Calculated properties

According to r2SCAN meta-GGA, the magnesium zinc cadmium sulfide MgZn5CdS7 (Cm) has a volume of 20.7 Å3/atom.
According to r2SCAN meta-GGA, intermetallic MnIn (P6/mmm) (-1% uniaxial strain along [11-20]) has a volume of 21.2 Å3/atom.
According to PET-OMAD-S (machine-learned potential), the indium aluminum sulfide InAlS2 (I4/mcm) has a volume of 22.1 Å3/atom.
At the DFT-LDA level, intermetallic WIr (P4/mmm) shows a volume of 14.5 Å3/atom. Experiment gives WIr (Pmma) a volume of 14.78 Å³/atom (diffraction).
According to HSE06 hybrid DFT, intermetallic KNaMg2Bi2 (P4mm) has a volume of 31.6 Å3/atom.
At the HSE06 hybrid DFT level, CsZn4BiAs2 (P4/mmm) (at 1 GPa) shows a volume of 25.1 Å3/atom.
According to PET-MAD-S 1.6 (machine-learned potential), the lithium yttrium rhodium arsenide LiYRhAs (F-43m) has a volume of 16.5 Å3/atom.
According to MEAM (force field), Cu3Au-type TiPt3 (at 12 GPa) has a volume of 14.7 Å3/atom. Measurements on TiPt3 (Pm-3m) at ambient pressure find a volume of 14.80 Å³/atom (diffraction).
According to r2SCAN meta-GGA, intermetallic Ru4CuAl5 (P-6m2) has a volume of 13.8 Å3/atom.
At the HISS level, La2W4Pb2SiGeC2 (I4mm) shows a volume of 18.2 Å3/atom.
According to GGA-PBEsol, intermetallic ScAgAlSn (Pmmm) has a volume of 18.9 Å3/atom.
At the PET-MAD-S 1.6 (machine-learned potential) level, AgAlS2 (Pna21) (at 6 GPa) shows a volume of 19.7 Å3/atom. Measurements on AgAlS2 (P3m1) at ambient pressure find a volume of 18.14 Å³/atom (diffraction).